rhombohedral CuSiBiS (R3m, #160) by PBEsol => volume 22.5 Å³/atom
cubic Al$_2$Pt$_6$B (Fm$\bar{3}$m, #225) by PET-MAD-S 1.6 (machine-learned potential) => formation energy -0.62 eV/atom
tetragonal TaHfScO$_6$ (P4$_2$nm, #102) by PBEsol (remark: without LO-TO splitting) => highest zone-center phonon frequency 822 cm-1
SrPb5Te6 (C2/m), at 1.5 GPa by HSE06 => lowest optical phonon at the zone centre (negative if imaginary) 36.62 cm⁻¹
Ag2B (P-3m1) by PET-OMat-S (machine-learned potential) => formation energy 0.24 eV/atom
tetragonal Sn$_2$VTa (I4mm, #107) by PET-OMAD-S (machine-learned potential) (remark: without LO-TO splitting) => highest zone-center phonon frequency 235 cm-1
rhombohedral ordered Sr$_{0.5}$Ca$_{0.5}$Te (R$\bar{3}$m, #166) by HSE06 => calculated smallest direct gap 3.387 eV
orthorhombic selenious anhydride (Pmc2$_1$, #26), +2% [010] uniaxial strain by r²SCAN+D3(BJ) => calculated smallest direct gap 4.410 eV
tetragonal ZnFeY$_2$C (P4/mmm, #123) by HSE06 => volume 17.7 Å³/atom
cubic Ba$_3$GeS$_5$ (P$\bar{4}$3m, #215) by PBEsol => bulk modulus 43 GPa
orthorhombic NiIrGeSi (Pmc2$_1$, #26) by r2SCAN => density 10.55 g/cm³, mean distance to the nearest neighbour 2.355 Å, lattice constant a 3.433 Å, lattice constant b 5.952 Å, lattice constant c 5.418 Å, mean distance from the Ir site to its 10 nearest neighbours 2.633 Å
rhombohedral Cu$_3$Pd (R$\bar{3}$m, #166) by HISS => calculated band gap 0.00 eV; vs experiment: Cu3Pd (Fm-3m): band gap 0 eV (a metal, no gap)
trigonal Cs$_3$F$_2$Cl (P$\bar{3}$m1, #164) by HISS => calculated band gap 6.94 eV
trigonal caesium hexafluorohafnate (P$\bar{3}$m1, #164) by PBEsol => static dielectric constant 8.9
trigonal V$_2$SnSrO$_8$ (P$\bar{3}$m1, #164) by r2SCAN => lowest optical phonon at the zone centre (negative if imaginary) -44.72 cm⁻¹, mean electronic relative permittivity 3.434, long-wavelength refractive index (mean over directions) 1.853, birefringence (extraordinary less ordinary index) -0.064
monoclinic ordered Al$_{1.5}$Ga$_{0.5}$S$_2$Te (Cm, #8) by LDA => formation energy -0.79 eV/atom
cinnabar (mercury(II) sulfide) (P3$_2$21, #154) by HSE06+D3(BJ) (remark: without LO-TO splitting) => highest zone-center phonon frequency 350 cm-1; vs experiment: highest zone-centre phonon 347.6 cm⁻¹ (cinnabar, powder, Raman spectroscopy)
monoclinic Be$_3$PbTeSSe$_2$ (Cm, #8) by MACE-MPA-0 (machine-learned potential) (remark: without LO-TO splitting) => highest zone-center phonon frequency 450 cm-1
LaSc2Ga3 (P4/mmm), -0.8% biaxial strain in the (001) plane by r2SCAN => lattice constant a 3.441 Å, lattice constant c 10.62 Å, density 5.788 g/cm³, mean distance to the nearest neighbour 2.951 Å, shortest distance from Ga to its first shell of neighbours 2.886 Å, longest distance from Ga to its first shell of neighbours 3.441 Å
trigonal InPd$_4$Au (P3m1, #156) by r2SCAN => volume 16.4 Å³/atom
Ruddlesden-Popper ZrBa$_2$O$_4$ by r2SCAN => volume 16.9 Å³/atom; vs experiment: volume 17.16 Å³/atom (diffraction)
rhombohedral B$_5$P$_3$AsSb (R3m, #160) by LDA (remark: doubtful: the gap is so narrow that the bands may be inverted) => mean electron effective mass 0.32 m_e
tetragonal CoTi$_2$ (I4/mcm, #140) by HSE06 => density of states within about 0.2 eV of the Fermi level 0.727 states/eV per atom
monoclinic HfSnK$_2$Te$_2$Se$_2$ (P2/m, #10) by r2SCAN => highest zone-centre vibration of the computed cell 170.4 cm⁻¹, energy of mixing from K2SnHfSe4 and K2SnHfTe4 in the P2/m structure 30.41 meV/atom